At the HSE06@PBE level, Zn2HgCdTe4 (Cm, no. 8) shows a calculated lowest direct bandgap of 1.049 eV. According to DFT (PBEsol), a sheet of PtZrSe4 (remark: doubtful: the gap is so narrow that the bands may be crossed or inverted) has a calculated lowest direct bandgap of 0.488 eV. According to HSE06+D3(BJ), Si5GeN8 (Pm) has a calculated lowest direct bandgap of 5.648 eV. At the HSE06 hybrid DFT level, a sheet of Sb2Se2Te shows a calculated lowest direct bandgap of 1.374 eV. At the DFT-LDA level, orthorhombic barium plumbate (-0.5% uniaxial strain along [100]) shows a calculated lowest direct bandgap of 0.410 eV. At the HSE06@PBE level, HfO2 (P42/nmc) shows a calculated lowest direct bandgap of 6.482 eV. Experimentally, HfO2 (phase not stated) has a smallest direct gap of 5.9 eV. According to WC, RbCs2I3 (I4/mmm, no. 139) (+3% uniaxial strain along [001], other dimensions held) has a calculated lowest direct bandgap of 3.855 eV. According to optB88-vdW, BST50 (BaSrTi2O6) (I4mm, no. 107) has a calculated lowest direct bandgap of 1.819 eV. Measurements on BaSrTi2O6 (alloy, Pm-3m) find a smallest direct gap of 3.96 eV (film, optical transmittance). According to HSE06@PBE, bismuth selenochloride (BiSeCl) (Pnma, no. 62) (+3.38% shear strain between [010] and [001]) has a calculated lowest direct bandgap of 2.388 eV. According to DFT (PBEsol), Zr2GeSiO8 (I-4) (-3.6% uniaxial strain along [001]) has a calculated lowest direct bandgap of 4.065 eV. According to HSE06@PBE, SnSi3C4 (Amm2, no. 38) (+1.6% uniaxial strain along [100], other dimensions held) has a calculated lowest direct bandgap of 2.175 eV. At the HSE06@PBE level, NbK6SbSe8 (R3, no. 146) shows a calculated lowest direct bandgap of 2.399 eV.